With DFT-PBEsol, we obtain for PbGeTi2O6 (P4/mmm) (pressure: 20 GPa) a hole mass (harmonic mean over directions) of 0.367 m_e.

Calculations on Ag2NiGeO4 (Pmm2) (+1% biaxial strain in the (001) plane) with vdW-DF2 yield a density of states within about 0.2 eV of the Fermi level of 0.236 states/eV per atom, a spin polarisation near the Fermi level of 51.58 % and a largest spin moment on one atom of 0.834 μB.

With PET-OMat-S (machine-learned potential), we obtain for Li2PdH4 (I4/mmm) a formation energy of -0.34 eV per atom.

With PET-OMAD-S (machine-learned potential), we obtain for HgSb3 (Pm-3m) (remark: doubtful: the cell is unstable against strain in DFT) an elastic constant C11 of 52.51 GPa, an elastic constant C12 of 61.42 GPa and an elastic constant C44 of -0.11 GPa.

With DFT-PBEsol, we obtain for NaCl-type lutetium nitride (under biaxial strain of +1.6% in the (001) plane, other dimensions fixed) (remark: doubtful: the gap is so narrow that the bands may be crossed or inverted) a calculated band gap of 0.06 eV. When unstrained LuN (rock-salt, Fm-3m) is measured, the band gap is 1.6 eV.

With DFT (LDA), we obtain for rock-salt potassium chloride (Fm-3m) a static dielectric constant of 4.7. When KCl (Fm-3m) is measured, the static permittivity is 4.49 (4.2 K).

Calculations on In5S5Cl (P2_1/m) (under biaxial strain of +0.75% in the (001) plane) with DFT-PBE yield a volume of 25.3 Å³ per atom. Experiment gives unstrained In5S5Cl (P21/m) a volume of 23.65 Å³/atom (diffraction).

Calculations on TaNb (Cmmm) with DFT (LDA) yield a density of states within about 0.2 eV of the Fermi level of 1.353 states/eV per atom and a mean Fermi velocity of 5.571 10⁵ m/s.